DFT results

Task: estimate the PBE+D3(BJ) result for the (11-20) surface of MgZn3O4 [P3m1] (4.9 Å film).
Answer: ionization potential 5.7 eV

Experimentally, Au (fcc, Fm-3m) has a mean surface energy of 1.4 J/m² (solid surface tension).
Task: estimate the DFT (r2SCAN) result for the (111) surface of Au [Fm-3m] (11.8 Å film).
Answer: surface energy 0.9 J/m²

Measurements on CaMgSi (Pnma) find a volume of 22.68 Å³/atom (100 K, diffraction).
Task: estimate the DFT (LDA) result for calcium magnesium silicide [F-43m].
Answer: volume 24 Å³ per atom

Task: estimate the PBE+D3(BJ) result for W$_{3}$MoS$_{6}$Se$_{2}$ [Cm].
Answer: energy of formation -0.9 eV per atom